Calculated properties

Formula & Symmetry & Case & Functional & Remark & Result & observed \\
\hline
Pd2 Ta1 & I4/mmm & (001) surface plane, 12.5 Å thick layer & optB88-vdW & - & electronic DOS in a window of about ±0.2 eV centered on the Fermi energy 0.701 states/eV per atom & - \\
B1 Ga1 N1 P1 & P3m1 & neutral boron-on-gallium antisite, cell size N_atoms = 36 & DFT-HSE06 & - & theoretical widest gap in the density of states around E_F 1.219 eV; theoretical HOMO-LUMO gap 1.219 eV & - \\
As3 Ge2 Mg2 P1 & C2 & - & DFT-PBEsol & - & E_f -0.24 eV per atom & - \\
HfTe5 & Cmcm & Sc substituting for Hf, 1 in 6 & rVV10 & - & theoretical HOMO-LUMO gap 0.000 eV & - \\
Pd3 Se1 & P1 & neutral palladium vacancy (9-fold site), 32-atom cell, Se-rich growth conditions & mBEEF & doubtful: it includes the strain energy of another functional's geometry & defect formation enthalpy ΔH_f 0.50 eV & - \\
CsThS2F & P21/m & (010) surface, 4.2 Å film & DFT-r2SCAN & - & γ_surf 0.52 J m⁻² & - \\
Ni4 Ti3 & R-3 & - & DFT (LDA) & - & electronic DOS in a window of about ±0.4 eV centered on the Fermi energy 0.913 states/eV per atom & - \\
Ag5 Ba2 Bi1 S6 & C2/m & - & DFT-HSE06 & - & theoretical widest gap in the density of states around E_F 2.070 eV; theoretical HOMO-LUMO gap 2.070 eV & - \\
N2 W1 Y1 & Pnma & (001) surface plane, 15.6 Å thick layer & rev-vdW-DF2 & - & vacuum work function 4.56 eV & - \\
Ba2 Fe1 O6 Sr1 & I4/m & - & DFT-PBEsol & - & a-axis lattice constant 5.901 Å; length of lattice vector c 8.394 Å; mass density 5.842 g/cm3; ⟨d_NN⟩ 2.087 Å; average distance d_avg from Ba to the 12 nearest atoms 2.970 Å & - \\
Ga2 S1 Se2 & Cc & - & evGW0@r2SCAN & - & theoretical widest gap in the density of states around E_F 2.942 eV; theoretical HOMO-LUMO gap 2.942 eV & - \\
Pd3NiSe8 & C2/m & sheet, 1 layer & DFT (LDA) & - & theoretical E_g^dir 0.807 eV & - \\
zinc-blende beryllium monoxide & - & - & HISS & - & theoretical E_g^dir 10.89 eV & BeO (P63mc): band gap 10.59 eV (ground-state structure, not zinc-blende) \\
Ge1 Pt1 Si2 Zr2 & Pmn21 & (100) surface plane, 6.0 Å thick layer & HSEsol & doubtful: it includes the strain energy of another functional's geometry & γ_surf 1.83 J m⁻² & - \\
Mn2 Pd1 Pt9 & P4/mmm & - & DFT-r2SCAN & - & electronic DOS in a window of about ±0.4 eV centered on the Fermi energy 0.893 states/eV per atom; electron spin polarization in an energy window around E_F 8.75 %; max. atomic spin moment m_s 4.168 μ_B & - \\
Al1 Fe1 La2 O6 & I4/m & - & DFT-HSE06 & not the ground state & a-axis lattice constant 5.430 Å; length of lattice vector c 7.759 Å; mass density 6.629 g/cm3; ⟨d_NN⟩ 2.026 Å; minimum interatomic distance 1.892 Å & - \\
Nb2 P4 Ta1 W1 & Pmm2 & hafnium-on-niobium substitution (site 2 of 2), 1 in every 8 substituted & DFT-r2SCAN & - & a-axis lattice constant 3.302 Å; unit-cell edge length b 3.328 Å; length of lattice vector c 11.35 Å; avg. dopant–NN distance (6 neighbors) 2.564 Å; relative change in volume per atom 0.738 % & - \\
Br3 Hg1 Rb1 & C2/m & (001) surface plane, 5.1 Å thick layer & DFT-HSE06 & - & ⟨d_NN⟩ 2.771 Å; distance between the top and bottom atomic planes of the slab 3.232 Å; minimum interatomic distance 2.553 Å & - \\
Al1 Hf1 Pt1 Rh1 & I-4m2 & scandium-on-hafnium substitution, 1 in every 8 substituted & DFT-PBEsol & - & electronic DOS in a window of about ±0.4 eV centered on the Fermi energy 0.321 states/eV per atom & - \\
Y5Ge3 & P63/mcm & Ga substituting for Ge, 1 in 12 & vdW-DF3-opt2 & doubtful: it includes the strain energy of another functional's geometry & substitution energy E_sub 0.88 eV & - \\
MgHfZrIn & Pmmm & - & DFT-PBEsol & - & volume 20.9 Å³/atom & - \\
Nb2VAu & P4/mmm & (110) surface, 11.4 Å film & MGGAC & - & vacuum work function 4.49 eV & - \\
calcium metagermanate perovskite & Pnma & copper-on-calcium substitution, 1 in every 8 substituted & r2SCANh & doubtful & theoretical widest gap in the density of states around E_F 2.235 eV & - \\
Ga1 In1 N2 & Pm & - & DFT-HSE06 & - & theoretical widest gap in the density of states around E_F 1.323 eV; theoretical HOMO-LUMO gap 1.323 eV & In0.5Ga0.5N (alloy, wurtzite, P63mc): band gap 1.75 eV (film, 295 K, optical absorption) \\
Be1 Cd2 S4 Zn1 & R3m & (11-20) surface plane, 3.8 Å thick layer & DFT-PBEsol & - & ionization energy 6.29 eV & - \\
SrAgTeF & P4/nmm & P substituting for Te, 1 in 8 & DFT-HSE06 & doubtful & M_tot per cell 1 μ_B & - \\
zircon-type ScVO4 & I41/amd & P substituting for V, 1 in 6 & PET-OMAD-S (machine-learned potential) & - & substitution energy E_sub -0.03 eV & - \\
Nb3 S4 & P63/m & - & DFT-PBEsol & - & electronic DOS in a window of about ±0.4 eV centered on the Fermi energy 0.403 states/eV per atom & - \\
Hf6InN & R-3 & neutral He interstitial, 32-atom cell, from the pure elements & PET-OMat-S (machine-learned potential) & - & defect formation enthalpy ΔH_f 1.20 eV & - \\
Be2 Hg1 Se4 Zn1 & Cm & arsenic-on-selenium substitution (next to 3 Be and 1 Zn), As doping level: 12.5% & DFT-PBEsol & - & theoretical widest gap in the density of states around E_F 0.936 eV; theoretical HOMO-LUMO gap 0.000 eV & - \\
As2 Se1 Te2 & R-3m & - & HSE03 & - & theoretical bandgap energy 0.72 eV & As2 Se1 Te2 (amorphous): optical gap 1.2 eV (absorption gap extrapolated to 0 K) \\
In9 Rh2 & P21/c & - & PET-OMAD-S (machine-learned potential) & - & lowest Γ-point phonon frequency excluding acoustic modes (imaginary reported as negative) 14.72 cm^-1 & - \\